Simulation summary

[GGA-PBEsol] Li2NbO3 [C2/m], substitutional zinc impurity at the lithium site (Zn_Li) (site 3 of 3), 1/12 substitution (remark: doubtful: the moment doesn't fit the electron count, so bands are partly filled on this k-mesh): net spin moment of the cell = 0.511 μB, largest spin moment on one atom = 0.061 μB
[r2SCAN+D3(BJ)] AgBr6Fr2La [Fm-3m], neutral native lanthanum interstitial (La_i), simulation box of 40 atoms: net spin moment of the cell = 1 μB, largest spin moment on one atom = 0.326 μB
[r2SCAN+rVV10] LaCoIrGe2 [I-4m2], neutral Co-on-Ge antisite, 25-atom cell (remark: doubtful): density of states within about 0.4 eV of the Fermi level = 0.571 states/eV per atom, spin polarisation near the Fermi level = -9.69 %, net spin moment of the cell = 2.425 μB, largest spin moment on one atom = 1.965 μB
[N12] Cu2MgO4 [I4_1/amd], neutral interstitial hydrogen (H_i), simulation box of 28 atoms (remark: doubtful: the moment doesn't fit the electron count, so bands are partly filled on this k-mesh): net spin moment of the cell = 0.556 μB, largest spin moment on one atom = 0.155 μB
[r2SCAN+rVV10] SnSb2Te4 [R-3m], Mn substituting for Sb, 1 in 8 (remark: doubtful: the moment doesn't fit the electron count, so bands are partly filled on this k-mesh): net spin moment of the cell = 4.667 μB, largest spin moment on one atom = 4.513 μB
[r²SCAN] As4Nb5Pd4 [I4/m]: volume = 16 Å³/atom; vs measured: volume 15.89 Å³/atom (diffraction)
[LDA] Sc2AsPO6 [R3m]: elastic constant C33 = 88.90 GPa, elastic constant C44 = 24.90 GPa, highest zone-centre vibration of the computed cell = 831.6 cm⁻¹, Poisson's ratio (Hill average) = 0.361, longitudinal speed of sound in a polycrystal = 6.251 km/s, transverse speed of sound in a polycrystal = 2.913 km/s
[LDA] Mg2SiO4 [Cmc21], Pd substituting for Si, 25% Pd: calculated gap between filled and empty levels = 1.142 eV
[r²SCAN] Hg3S3SeTe2Zn3 [Cm]: energy of formation = -0.4 eV/atom
[HSEsol] BeZnS2, (010) film, about 12 Å thick ({10-10} on the underlying hexagonal axes): electron affinity = 2.5 eV
[HSE06] CoPd, slab cut parallel to the (10-10) plane, around 9 Å thick, {211} surface in the parent cubic setting, substitutional Pt on the outermost Pd sites: net moment = 1.2 μB/atom
[GGA-PBEsol] BaS3Sn [C2/m] (remark: doubtful): mean electron mass = 0.32 m_e